First-principles data

optB86b-vdW run on MgZnO2 (Pmma), B substituting for Zn (site 1 of 2), 1 in 8 finished: theoretical max. energy gap near EF = 2.143 eV, theoretical energy gap between occupied and unoccupied states = 0.000 eV; vs experiment: Mg0.5Zn0.5O (alloy): band gap 4.5 eV (film)
HSE06 run on CuMoO4-III (P-1), H_O (next to 1 Cu and 2 Mo), dopant: H, 12.5% (remark: not the ground state; doubtful) finished: theoretical max. energy gap near EF = 1.535 eV
LDA run on Al1 O4 W1 (C2/m) finished: theoretical max. energy gap near EF = 1.042 eV, theoretical energy gap between occupied and unoccupied states = 1.042 eV
HSE06 run on HP3-SiS2 finished: theoretical max. energy gap near EF = 4.202 eV, theoretical energy gap between occupied and unoccupied states = 4.202 eV
r2SCAN+rVV10 run on LN-type ZnTiO3, vanadium replacing Ti, on 1 of 8 sublattice sites (remark: doubtful: the run may have ended in a false, metastable or unconverged electronic or spin state) finished: theoretical max. energy gap near EF = 1.908 eV, theoretical energy gap between occupied and unoccupied states = 0.000 eV; vs experiment: undoped ZnTiO3 (R-3): band gap 3.1 eV
DD-PBE0 run on 6H-SiC (P63mc) finished: theoretical max. energy gap near EF = 2.993 eV, theoretical energy gap between occupied and unoccupied states = 2.993 eV; vs experiment: band gap 3.0 eV (6H, 298 K)
SOGGA run on Bi1 Cl6 Co1 Tl1 (P312) (remark: doubtful) finished: theoretical max. energy gap near EF = 0.715 eV
HSE06 run on Cu2 S2 Se2 Si1 Zn1 (C2) finished: theoretical max. energy gap near EF = 2.051 eV, theoretical energy gap between occupied and unoccupied states = 2.051 eV
HSE06 run on Ag1 Ca1 S3 Y1 (C2/m), Bi_S (next to 4 Ag and 2 Y), on 1 of 18 sublattice sites finished: theoretical max. energy gap near EF = 0.655 eV, theoretical energy gap between occupied and unoccupied states = 0.000 eV
r2SCAN run on 4H-SnS2, Se_Sn, dopant: Se, 25% finished: theoretical max. energy gap near EF = 0.760 eV, theoretical energy gap between occupied and unoccupied states = 0.760 eV; vs experiment: undoped SnS2 (4-layer polytype, P63mc): band gap 2.22 eV (optical absorption)
HSE06 run on stannite Cu2ZnGeSe4 (I-42m), Ir_Ge, on 1 of 4 sublattice sites finished: theoretical max. energy gap near EF = 0.535 eV, theoretical energy gap between occupied and unoccupied states = 0.000 eV; vs experiment: undoped Cu2ZnGeSe4 (phase not stated): band gap 1.63 eV (direct)
ωB97X run on Cu1 S1 Sb1 (Pnma) (remark: doubtful) finished: theoretical max. energy gap near EF = 4.980 eV, theoretical energy gap between occupied and unoccupied states = 4.980 eV
HSE06 run on HgZnSe2 (Pmn21) finished: theoretical max. energy gap near EF = 0.813 eV, theoretical energy gap between occupied and unoccupied states = 0.813 eV
TASK run on Al2 Ga1 In1 O6 (R-3) finished: theoretical max. energy gap near EF = 5.112 eV, theoretical energy gap between occupied and unoccupied states = 5.112 eV
HSE06 run on Al1 Cu2 In1 O4 (Pmma) finished: theoretical max. energy gap near EF = 2.375 eV, theoretical energy gap between occupied and unoccupied states = 2.375 eV
HISS run on Ba1 F4 Mn1 (Cmc21) (remark: not the ground state) finished: theoretical max. energy gap near EF = 5.348 eV, theoretical energy gap between occupied and unoccupied states = 5.348 eV, maximum atom-resolved spin moment = 4.444 Bohr magnetons; vs experiment: ordered moment 4.8 μB (for Mn, neutron diffraction)